Simulation summary

Hf2SnSr3O9 in P4/mmm, tetragonal, under 1.5 GPa pressure / PBEsol / electron effective mass: 0.42 mₑ
YBa2SrTe4 in P2/m, monoclinic / MACE-MPA-0 (machine-learned potential) / bulk modulus: 36 GPa
Ru2La2MgLiSi4 in C222, orthorhombic / HSE06 / volume per atom: 18.2 Å³ per atom
SrZn7O8 in P3m1, on the lattice of CaZn7O8 / MS0 / electron effective mass: 0.20 mₑ
Sn3S4Se2, two-dimensional (2D) nanosheet, biaxial strain ε∥ = +0.75% / PBEsol (remark: doubtful) / electron effective mass: 0.35 mₑ
wurtzite aluminum nitride, +3% [1-100]/[11-20] shear strain / PBEsol+D3(BJ) / electron effective mass: 0.30 mₑ
ReTe2Cl12 in P-1, +2.4% uniaxial strain along [001] / r2SCAN-L / maximum spin magnetic moment on a single atom: 2.217 μB
Hf2Mo2C3 in R3m, rhombohedral / MACE-MPA-0 (machine-learned potential) / polycrystalline shear modulus in the Voigt-Reuss-Hill approximation: 85.95 GPa / Hill Young's modulus EH: 231.2 GPa / elastic constant C11: 419.4 GPa / elastic constant C12: 168.9 GPa / elastic constant C13: 168.0 GPa / elastic constant C33: 386.2 GPa
2H-copper aluminum oxide in P6_3/mmc, hexagonal, +2.4% uniaxial deformation along [11-20] / HSE06 / unit cell dimension c: 11.28 angstrom / density: 5.014 g cm⁻³ / average nearest-neighbor distance: 1.873 angstrom / minimum first-shell distance around Cu: 1.865 angstrom / distance from Cu to its farthest first-shell neighbor: 1.865 angstrom / mean transverse normal strain: -0.389 %; vs measured: unstrained CuAlO2 (P63/mmc): a = 2.863, c = 11.314 Å; unstrained CuAlO2 (delafossite, R-3m): density = 5.06 g/cm³
Au5Mn in Cmmm, orthorhombic / PBEsol / bulk modulus: 163 GPa
Ge2C3 in Imm2 / r2SCAN+rVV10 / density: 5.422 g cm⁻³ / average nearest-neighbor distance: 1.844 angstrom / a: 2.750 angstrom / b: 2.833 angstrom / unit cell dimension c: 28.51 angstrom / first-shell ⟨d⟩ at the Ge site: 2.282 angstrom
sodium peroxide (NaO) in P6_3/mmc, hexagonal / PBEsol (remark: doubtful) / hole eff. mass (directional harmonic avg.): 1.948 mₑ